ZnIn2S4 (P63mc): calculated and measured properties

Volume: lab: 22.63 Å³/atom (diffraction) | calculated: vdW-DF 25.02 Å³/atom; LDA 21.65 Å³/atom; r2SCAN+rVV10 22.72 Å³/atom; PET-OMat-S+D3(BJ) (machine-learned potential) 22.74 Å³/atom; PBE 24.15 Å³/atom; optB88-vdW 23.85 Å³/atom; r2SCAN+D3(BJ)-ATM 22.8 Å³/atom; r2SCAN+D3(BJ) 22.68 Å³/atom; rev-vdW-DF2 23.13 Å³/atom; HSE06+D3 22.1 Å³/atom; PET-MAD-S 1.6+D3(BJ) (machine-learned potential) 22.65 Å³/atom; PBE+D3(BJ) 22.71 Å³/atom; PET-OMAD-S+D3(BJ) (machine-learned potential) 21.7 Å³/atom